Calculated properties

Calculations on ilmenite-type magnesium metagermanate (11-20) (R-3, No. 148) (9.9 Å thick layer) with DFT-LDA (remark: doubtful: it includes the strain energy of another functional's geometry) yield a surface energy of 1.81 J/m².

With CHGNet 0.3.0 (machine-learned potential), we obtain for orthorhombic manganese phosphide (001) (Pnma, No. 62) (11.7 Å thick layer) a surface energy of 0.92 J/m².

With DFT-LDA, we obtain for a neutral Mo vacancy in TaMoS2Se2 (P3m1) (24-atom cell, from the pure elements) (remark: doubtful: it includes the strain energy of another functional's geometry) a defect formation energy of 5.68 eV.

With DFT (PBE), we obtain for spinel cadmium aluminate an energy of formation of -2.44 eV per atom. When it is measured, the formation enthalpy is -1917 kJ/mol (298 K, Kubaschewski's thermochemical tables).

Calculations on the (111) surface of fluorite-type SrCl2 (Fm-3m) (4.0 Å film) with DFT (PBE) yield a surface energy of 0.21 J/m².

With DFT (PBE), we obtain for Li2TaNbO6 (R3) a mean electronic relative permittivity of 5.220, a long-wavelength refractive index (mean over directions) of 2.285 and a birefringence (extraordinary less ordinary index) of -0.015.

With PBE0@PBE, we obtain for a 2D slab of Ga2TeSe (R3m, No. 160) (layer count 3) a theoretical smallest direct gap of 1.785 eV. As measured, GaTe0.5Se0.5 (alloy, monoclinic, C2/m) has a band gap of 1.8 eV (nanostructure, photoluminescence).

Calculations on AlInO3 (R3c, No. 161) with r2SCAN meta-GGA yield a mean electron mass of 0.31 electron masses.